Calculated properties

| Compound | Space group | System | Functional | V/N [Å³/atom] | measured |
|---|---|---|---|---|---|
| cubic AuGaAl | F-43m | +3% biaxial strain in the (001) plane | WC | 19 | - |
| trigonal TaNbCN | P3m1 | - | r²SCAN | 14 | - |
| tetragonal ZrPCl | P-4m2 | at 0.5 GPa | MACE-MPA-0 (machine-learned potential) | 23 | - |
| cubic perovskite PbSnO3 | - | - | PET-MAD-S 1.6 (machine-learned potential) | 14 | PbSnO3 (Fd-3m): volume 15.39 Å³/atom (diffraction) |
| monoclinic WMoS2Se2 | Cm | -1% biaxial strain in the (100) plane | PET-MAD-S 1.6+D3(BJ) (machine-learned potential) | 19 | - |
| YLuSi2O7 | C2 | -0.8% uniaxial strain along [001] | r²SCAN | 13 | - |
| orthorhombic Ti4VN5 | Immm | - | SevenNet-0 (machine-learned potential) | 10 | - |
| tetragonal AgCuSe | P4/nmm | +1% uniaxial strain along [110] | PBEsol | 17 | unstrained AgCuSe (Pmmn): volume 17.57 Å³/atom (diffraction) |